Simulation summary

Task: estimate the GGA-PBEsol result for LaNi4Cu (F-43m).
Answer: lattice constant a 6.901 Å

Q: What does GGA-PBEsol give for the (10-10) surface of Pb5SnS4Se2 (P-3m1) (3.6 Å film)?
A: The ionization potential is 4.27 eV.

Q: What does GGA-PBEsol give for DySe₂Tl (R-3m, No. 166)?
A: The magnetic moment is 1.23 μB/atom.

Task: estimate the PET-MAD-S 1.6 (machine-learned potential) result for Ti3GaC (C2/m).
Answer: volume 14.2 Å³/atom

Q: What does GGA-PBEsol give for the (10-10) surface of Bi2SbTe (R-3m) (6.6 Å film)?
A: The surface energy is 0.49 J/m2.

Q: What does HSEsol give for the CaCr₂O₈Sr(100) surface (I-4m2, No. 119) (7.4 Å film)?
A: The electron affinity is 4.23 eV.

Task: estimate the r²SCAN result for a neutral Sn vacancy (next to 2 Ag, 1 Au and 3 Pd) in Pd2AuAgSn4 (P2/m) (32-atom cell).
Answer: density of states within about 0.4 eV of the Fermi level 0.395 states/eV per atom

Task: estimate the PET-OMat-S (machine-learned potential) result for Fe₄H₄Ti₃Zr (Fmm2, No. 42).
Answer: volume 9.9 Å³/atom

Q: What does vdW-DF-C09 give for v_Sr[0] in Al₆PtSr (P4/mmm, No. 123) (32-atom cell, from the pure elements) (remark: doubtful: it includes the strain energy of another functional's geometry)?
A: The formation energy is 3.41 eV.

Q: What does LDA give for Bi_Ca in BaCaGe (Pnma, No. 62) (1 in 8) (remark: doubtful: it includes the strain energy of another functional's geometry)?
A: The substitution energy is 0.51 eV.

Task: estimate the HSE06+D3(BJ) result for AgCNO (Cmcm, No. 63).
Answer: theoretical widest gap near the Fermi level 3.327 eV and theoretical gap between filled and empty levels 3.327 eV
Experiment gives it an optical gap of 4.0 eV (optical).

Task: estimate the r²SCAN result for the CdO₃V(100) surface (Pnma, No. 62) (7.1 Å film).
Answer: ionization potential 3.90 eV